DFT results

r²SCAN gives LaTi2O5 [Pmmn, #59] a V/N of 13 A^3/atom.
r²SCAN predicts that K3Sr [Pm-3m, #221] has a V/N of 70 A^3/atom.
r²SCAN predicts that MnFeGa2 [P4/mmm, #123] has a V/N of 13 A^3/atom.
r²SCAN predicts that BaRhSn4 [Cmcm, #63] has a V/N of 26 A^3/atom.
r²SCAN gives Sr2VN3 [C2/c, #15] a V/N of 16 A^3/atom.
r²SCAN gives SrNiSn2 [Cmcm] a V/N of 24 A^3/atom.
r²SCAN predicts that Na2Sr3Pd [Cmmm] has a V/N of 42 A^3/atom.
PBEsol gives DyCo2Ge2 [I4/mmm, #139] a V/N of 15 A^3/atom.
r²SCAN gives monoclinic gadolinium molybdate a V/N of 14 A^3/atom. In experiments on it, the volume is 13.74 Å³/atom (300 K, diffraction).
r²SCAN predicts that CsInTe2 [I4/mcm, #140] has a V/N of 41 A^3/atom. As measured, CsInTe2 (C2/c) has a volume of 42.56 Å³/atom (293 K, diffraction).
r²SCAN gives Ca2HfO4 [C2/m, #12] a V/N of 16 A^3/atom.
r²SCAN gives Al2BiP [I-42d, #122] a V/N of 26 A^3/atom.